Simulation summary

Calculations on Ag on the Rh site (site 2 of 3) in As3 Mg1 Rh4 Sr2 (C222) (1 in 12) with r²SCAN yield a lattice constant a of 6.005 Å, a lattice constant b of 6.001 Å, a lattice constant c of 10.54 Å, a mean distance from the doped site to its 4 nearest neighbours of 2.654 Å and a change in volume per atom of 1.485 %.
With r²SCAN, we obtain for Pd on the Pt site in In5 Pt1 Zr1 (P4/mmm) (1 in 4) a lattice constant a of 4.627 Å, a lattice constant c of 7.252 Å, a mean distance from the doped site to its 8 nearest neighbours of 2.764 Å and a change in volume per atom of -0.066 %.
Calculations on Co6 Fe5 Ga1 (Immm) with r²SCAN yield a lattice constant a of 4.016 Å, a lattice constant b of 5.686 Å and a lattice constant c of 12.07 Å.
With r²SCAN, we obtain for In on the Zn site (9-fold site) in Ge2 Pt2 Zn3 (P6$_{3}$/mmc) (1 in 18) a lattice constant a of 4.231 Å, a lattice constant c of 15.13 Å, a mean distance from the doped site to its 9 nearest neighbours of 2.803 Å and a change in volume per atom of 1.339 %.
With HSE, we obtain for hexagonal LiO (P63/mmc) a lattice constant a of 3.119 Å and a lattice constant c of 7.613 Å. Experiment gives it a = 3.142, c = 7.65 Å (experimental geometry quoted from Föppl).
With GGA-PBEsol, we obtain for Mg3 Mn1 N3 (P3) a lattice constant a of 6.718 Å and a lattice constant c of 4.331 Å.
With GGA-PBEsol, we obtain for Al2 Cu4 Mn1 Zn1 (P4/mmm) a lattice constant a of 3.860 Å and a lattice constant c of 6.714 Å.
With r²SCAN, we obtain for Cd substituting for Tl (6-fold site) in Nb2Tl5S4Cl9 (Immm) (1 in 10) a lattice constant a of 7.121 Å, a lattice constant b of 8.965 Å, a lattice constant c of 16.18 Å, a mean distance from the doped site to its 6 nearest neighbours of 2.709 Å and a change in volume per atom of -3.311 %.